Computed values

Crystal, Symmetry, Theory, Mean atomic volume [A^3/atom], observed
tetragonal Hf2O8TiZr, "P-42m, no. 111", DFT-PBEsol, 10.6, -
Ga2Al3Sb4As, R3m, DFT-PBE, 28.8, -
PdNi3, Pmmn, MEAM (force field), 12.1, -
rhombohedral Ga2InO6Sc, "R3, no. 146", DFT-PBEsol, 10.9, -
orthorhombic Ta3W5, "Pmmm, no. 47", DFT-PBEsol, 16.3, -
tetragonal F4MgPb, "P4/mmm, no. 123", PET-MAD-S 1.6 (machine-learned potential), 13.4, -
orthorhombic O3PbTi, "Amm2, no. 38", r²SCAN+rVV10, 12.4, O3PbTi (P4mm): volume 12.63 Å³/atom (diffraction)
β-Li3PO4, Pmn21, DFT-r2SCAN, 9.6, volume 9.72 Å³/atom (diffraction)
Cd2SeTe, P3m1, DFT-PBE, 32.7, -
orthorhombic AlMgO4Sc, "Imma, no. 74", SevenNet-l3i5 (machine-learned potential), 11.0, -
cubic C3GeSn4, "P-43m, no. 215", DFT-r2SCAN, 18.9, -
pyrite-type P2Si, -, PET-OMat-S (machine-learned potential), 15.7, volume 15.36 Å³/atom (diffraction)
monoclinic As4Ru, "P21/c, no. 14", DFT-PBE, 19.3, -
orthorhombic ordered Si0.5Ge0.5, "Pmma, no. 51", DFT (LDA), 20.6, -
monoclinic ordered Hf0.5Ti0.5N, "C2/m, no. 12", PET-MAD-S 1.6 (machine-learned potential), 10.7, -
Al3In3S7, Pm, DFT-PBEsol, 20.9, -
GaPO4, C2221, DFT-PBEsol, 14.3, volume 13.89 Å³/atom (diffraction)
Al4P2AsSb, Pmm2, BLYP, 24.5, -
Al6Sb5As, P31m, DFT-PBEsol, 28.1, -
B4 MgS, -, DFT-PBE, 23.0, MgS (Fm-3m): volume 17.61 Å³/atom (diffraction)
orthorhombic MgO4SnZn, "Imma, no. 74", DFT-PBE, 11.8, -
MoReS4, Cm, PBE+D3(BJ), 17.1, -
trigonal K2Pb7, "P-3m1, no. 164", DFT (LDA), 33.0, -
half-Heusler AsLiMg, -, DFT-r2SCAN, 19.5, -
monoclinic AlIn2P3, "Cc, no. 9", DFT-r2SCAN, 23.8, -
SnSiO4, Pmmm, MACE-MPA-0 (machine-learned potential), 10.4, -
tetragonal CsO2, "I4/mmm, no. 139", MACE-MPA-0 (machine-learned potential), 24.4, volume 24.55 Å³/atom (diffraction)
monoclinic ordered Sn0.25Si0.75O2, "C2/m, no. 12", DFT (LDA), 8.7, -
TaTi3Si4, Pmmm, DFT-PBE, 15.0, -
trigonal O2Sn, "P3121, no. 152", DFT-PBEsol, 16.5, O2Sn (P42/mnm): volume 11.97 Å³/atom (diffraction)
SnPb2Ge3, I-4m2, DFT-PBE, 32.4, -
LaLu5Sc2O12, Cm, DFT-PBE, 13.7, -